Simulation summary

## D03 Fe3Ga
GGA-PBEsol results
density of states within about 0.2 eV of the Fermi level: 0.810 states/eV per atom
mean Fermi velocity: 2.593 10⁵ m/s
spin polarisation near the Fermi level: -40.93 %
largest spin moment on one atom: 2.362 μB
measured: ordered moment 1.5 μB (for Fe, 298 K, site A)

## Al1 N2 Sc1 in P3m1, No. 156, at 5 GPa
GGA-PBEsol results
static permittivity: 12

## Bi2 Ga2 In1 Sb1 in P3m1, No. 156, -0.75% biaxial strain in the (0001) plane
PET-OMAD-S (machine-learned potential) results
energy relative to the unstrained cell: 0.952 meV/atom
mean in-plane stress, positive in tension: -0.631 GPa

## Hf1 Se8 Zr3 in P-4m2, No. 115
r²SCAN results
volume: 24 Å³/atom

## PZT 50/50 (Pb2ZrTiO6) in Pmm2, No. 25, started as Pmm2
MACE-MPA-0 (machine-learned potential) results
volume: 15 Å³/atom

## ScAlBN3 in P3m1
r²SCAN results
lowest optical phonon at the zone centre (negative if imaginary): -76.60 cm⁻¹
mean electronic relative permittivity: 5.649

## cubic strontium hafnate
HSE06@PBE results
calculated smallest direct gap: 5.865 eV
measured: SrHfO3 (Pnma): band gap 6.1 eV (film, spectroscopic ellipsometry)

## C1 Ge1 Sn2 in P-4m2, No. 115, at 2 GPa
revPBE results
density of states within about 0.2 eV of the Fermi level: 0.157 states/eV per atom
mean Fermi velocity: 3.801 10⁵ m/s

## As1 Ga2 P1 in P3m1, No. 156, +0.8% uniaxial strain along [0001]
LDA results
mean transverse strain: -0.130 %

## As3 In4 P1 in R3m, No. 160
PBE+D3 results
volume: 28 Å³/atom

## Bi2 Cl1 I1 S2 in Pmn2_1, No. 31
r²SCAN+D3(BJ) results
hole mass (harmonic mean over directions): 0.957 m_e

## O8 Si1 Sn3 in P2, No. 3, +2% uniaxial strain along [100]
PET-OMat-S (machine-learned potential) results
volume: 11 Å³/atom

## Cr1 N2 Ti1 in P4/mmm, No. 123
optB86b-vdW results
calculated band gap: 0.0 eV

## Ni4 Si1 Tb1 in Cmmm, No. 65, -0.5% biaxial strain in the (001) plane
PET-OMat-S (machine-learned potential) results
energy relative to the unstrained cell: 0.528 meV/atom
mean in-plane stress, positive in tension: -1.289 GPa

## calcium hydride (CaH2) in Fm-3m, No. 225
GGA-PBEsol results
remark: without LO-TO splitting
top optical phonon: 938 cm-1

## CdCl2-type NiCl2 in R-3m
r²SCAN results
net moment: 0.7 μB/atom

## Al1 As3 Ga1 In1 in P3m1, No. 156
HSE results
calculated smallest direct gap: 0.735 eV

## palladium ditelluride (PdTe2) in Pa-3, No. 205
PET-OMat-S (machine-learned potential) results
volume: 25 Å³/atom
measured: PdTe2 (P-3m1): volume 23.90 Å³/atom (113 K, diffraction)

## Ag1 O6 Sb1 Sn2 in R3, No. 146
CHGNet 0.3.0 (machine-learned potential) results
bulk modulus: 76 GPa

## As2 B1 Ga1 in R3m, No. 160, +1% biaxial strain in the (10-10) plane
CHGNet 0.3.0 (machine-learned potential) results
lowest optical phonon at the zone centre (negative if imaginary): -30.02 cm⁻¹

## Mo1 N3 Ta1 W1 in P-6m2, No. 187
vdW-DF-cx results
density of states within about 0.4 eV of the Fermi level: 0.438 states/eV per atom

## In1 N2 Y1 in P4/mmm, No. 123
r²SCAN results
remark: doubtful
density of states within about 0.2 eV of the Fermi level: 0.009 states/eV per atom

## Al2 Ni1 Ti1 in Pmc2_1, No. 26, +2% biaxial strain in the (100) plane
GGA-PBE results
calculated band gap: 0.0 eV

## Ga1 In1 O3 in I4/mcm, No. 140, at 2.5 GPa
GGA-PBEsol results
mean electron mass: 0.15 m_e

## titanium orthosilicate (TiSiO4) in Pmma, No. 51
HSEsol results
calculated smallest direct gap: 4.912 eV

## BaCuVF7 in C2
r²SCAN results
largest spin moment on one atom: 1.810 μB

## CdZn3S3Se in Pm, +1.5% biaxial strain in the (001) plane, other dimensions held
HSE06@PBE results
calculated smallest direct gap: 2.587 eV

## MgSiP2O8 in Amm2
r²SCAN results
mean electron mass: 0.49 m_e

## Bi1 Ge2 Nb2 Sb1 in P4mm, No. 99, -0.8% biaxial strain in the (100) plane
PET-MAD-S 1.6 (machine-learned potential) results
volume: 20 Å³/atom

## antimony telluride (Sb2Te3) in R-3m, No. 166
PET-OMat-S+D3(BJ) (machine-learned potential) results
bulk modulus: 26 GPa
measured: bulk modulus 44.8 GPa (single crystal)

## Pb5 S1 Se1 Te3 in I4mm, No. 107, +0.8% uniaxial strain along [001]
LDA results
calculated band gap: 0.3 eV

## Mo1 N2 Ti1 in P6_3/mmc, No. 194, -3% biaxial strain in the (0001) plane
AM05 results
volume: 9 Å³/atom